Pb2HfTiO6 (P4mm) (-0.8% biaxial strain in the (110) plane) was studied in PBEsol, where its volume equals 13 Å³ per atom.

Within PET-MAD-S 1.6 (machine-learned potential), 413 MAX phase AlN<sub>3</sub>Ti<sub>4</sub> (uniaxial strain ε = -2.4% along [11-20]) is found to have a volume of 11 Å³ per atom. Experimentally, unstrained AlN3Ti4 (P63/mmc) has a volume of 11.33 Å³/atom (diffraction).

SiO2 (P6322) (-1.2% biaxial strain in the (0001) plane) was studied in non-SCC DFTB (tight binding), where its volume equals 14 Å³ per atom. Experiment gives unstrained SiO2 (P3221) a volume of 12.58 Å³/atom (298 K, diffraction).

Within rev-vdW-DF2, Br<sub>2</sub>Cr<sub>2</sub>OS (Pmm2) is found to have a volume of 20 Å³ per atom.